Calculated properties

We ran PBEsol on KLiBi2O6 (R32) (on the lattice of KLiNb2O6) and found that its mean distance to the closest neighbouring atom is 2.027 Å and its average nearest-neighbor distance at the 6-coordinate Bi site is 2.048 Å.
When CdPbSi2O7 (C2, #5) is calculated with MACE-MPA-0 (machine-learned potential), the volume per atom is 13 Å³ per atom.
When La2CdS4 (I-42d) is calculated with PBE, the lattice parameter a is 8.625 Å, the c-axis length is 9.010 Å, the D_calc is 5.138 g/cm3 and the mean distance to the closest neighbouring atom is 2.752 Å. In experiments on La2CdS4 (Th3P4 type, I-43d), the density is 5.19 g/cm³ (X-ray density).
We ran PET-OMat-S (machine-learned potential) on ScAl3C3 (P-6m2, #187) and found that its volume per atom is 14 Å³ per atom. As measured, ScAl3C3 (P63/mmc) has a volume of 11.68 Å³/atom (diffraction).
When HfTiSi2 (P21/m, #11) is calculated with PBEsol (remark: doubtful: it includes the strain energy of another functional's geometry), the enthalpy of formation is -0.8 eV per atom.
When a two-dimensional crystal of Re2Se3S (+0.75% biaxial strain in its plane) is calculated with PBE (remark: doubtful), the CBM effective mass is 1.02 m0.
We ran PBEsol on nitratine (NaNO3) (R-3c) (+1.5% biaxial strain in the (0001) plane) and found that its lattice parameter a is 5.190 Å, its c-axis length is 16.17 Å, its D_calc is 2.246 g/cm3, its mean distance to the closest neighbouring atom is 1.492 Å, its minimum distance from O to its nearest neighbors is 1.262 Å and its longest O–neighbour distance in the first coordination sphere is 1.262 Å. When unstrained NaNO3 (R-3c) is measured, the density is 2.26 g/cm³ (293 to 298 K). When unstrained NaNO3 (nitratine, R-3c) is measured, a = 5.072 Å.
When Ru3Ir (Pmm2, #25) (-0.75% biaxial strain in the (010) plane) is calculated with r2SCAN, the longest Ir–neighbour distance in the first coordination sphere is 2.698 Å and the strain along the (010) plane normal is 0.396 %.
When Li2CdSn (Fm-3m) is calculated with PBEsol (remark: doubtful), the average vF is 9.499 10⁵ m/s.
We ran HSEsol on ScY3O6 (P-3m1, #164) and found that its theoretical electronic band gap is 4.7 eV.
We ran r2SCAN+D4 on InCuH2O2 (C2, #5) (at 12 GPa) and found that its electronic DOS in a window of about ±0.2 eV centered on the Fermi energy is 0.096 states/eV per atom.
When Hf3Ge3N8 (R3) is calculated with PET-OMat-S (machine-learned potential), the enthalpy of formation is -0.7 eV per atom.
When alpha-cristobalite silicon(IV) oxide (+3.6% biaxial strain in the (001) plane) is calculated with BKS (force field), the volume per atom is 14 Å³ per atom. Experiment gives unstrained SiO2 (P41212) a volume of 14.27 Å³/atom (diffraction).
We ran PBE on Pd3Pt3GeSi2 (P-6, #174) (on the lattice of Pd3Ni3GeSi2) and found that its mean distance to the closest neighbouring atom is 2.384 Å and its average nearest-neighbor distance at the 4-coordinate Pt site is 2.364 Å.
We ran PBE on NiCo2SiGe (P-6m2, #187) (+1.5% biaxial strain in the (0001) plane) and found that its strain along the (0001) plane normal is -0.877 %.
We ran r2SCAN on TiSiN2O (Cc, #9) and found that its CBM effective mass is 6.11 m0.
We ran optB88-vdW on WPtSe2Te2 (P3m1, #156) (remark: doubtful: it includes the strain energy of another functional's geometry) and found that its enthalpy of formation is 0.0 eV per atom.
When Al2PAs (P3m1, #156) (+3.6% biaxial strain in the (0001) plane) is calculated with PBE, the softest optical mode frequency at q = 0 (negative if unstable) is 89.17 cm⁻¹.
When ScPtSb (F-43m, #216) (on the lattice of ScNiSb) is calculated with PBEsol, the elastic stiffness coefficient c44 is 85.23 GPa, the Poisson's ratio from the Hill-averaged bulk and shear moduli is 0.350, the longitudinal sound speed in the polycrystalline material is 5.462 km s⁻¹, the transverse wave speed cT in a polycrystalline solid is 2.621 km s⁻¹ and the θD^el is 333.1 K.
We ran PBEsol on Cu2InGaO4 (C2/m, #12) (+2% uniaxial strain along [001], other dimensions held) (remark: doubtful) and found that its harmonic average of the effective mass of holes over crystal directions is 2.460 m0.
We ran MACE-MPA-0 (machine-learned potential) on ScZnInO4 (R3m, #160) (+4.5% shear strain between [0001] and [11-20]) and found that its strain energy per atom is 4.008 meV/atom and its shearing stress is 2.182 GPa.
When LiPdGaF6 (P-31c, #163) (-1% biaxial strain in the (0001) plane) is calculated with PET-OMat-S (machine-learned potential), the volume per atom is 12 Å³ per atom.
When Ba2TiSnO6 (P4/mmm, #123) (-0.8% biaxial strain in the (100) plane) is calculated with rigid-ion Morse (force field), the strain energy per atom is 1.445 meV/atom and the mean in-plane stress (negative in compression) is -2.185 GPa.
We ran PBEsol on MnFe2PtPd8 (Pmm2, #25) and found that its volume per atom is 14 Å³ per atom.
We ran PBEsol on Sr2TiSnO6 (Fm-3m, #225) (+1% biaxial strain in the (001) plane) and found that its volume per atom is 13 Å³ per atom.
We ran PBEsol on Co2Pt3Ni (C2/m, #12) (-0.5% biaxial strain in the (001) plane) and found that its total magnetic moment per atom is 0.9 μB per atom.
We ran PBE+D3 on bismuth indate (BiInO3) (Pnma, #62) (+2% biaxial strain in the (001) plane) and found that its volume per atom is 15 Å³ per atom. When unstrained BiInO3 (Pnma) is measured, the volume is 13.99 Å³/atom (diffraction).
We ran LDA (VWN) on TiPtIr2Si4 (Pm, #6) and found that its theoretical electronic band gap is 0.0 eV.
When GeSiO4 (C2, #5) (+3% biaxial strain in the (010) plane) is calculated with HSE06, the theoretical electronic band gap is 5.4 eV.
When divanadium nitride (V2N) (I41/amd, #141) (+2.25% shear strain between [110] and [001]) is calculated with MACE-MPA-0 (machine-learned potential), the strain energy per atom is 0.974 meV/atom and the shearing stress is 1.301 GPa.
When Ba2ZrSnO6 (Fm-3m, #225) is calculated with MACE-MPA-0+D3(BJ) (machine-learned potential), the volume per atom is 15 Å³ per atom.
When Cd2AsCl (R3m, #160) (-1.2% biaxial strain in the (0001) plane) is calculated with PBEsol, the theoretical electronic band gap is 0.0 eV.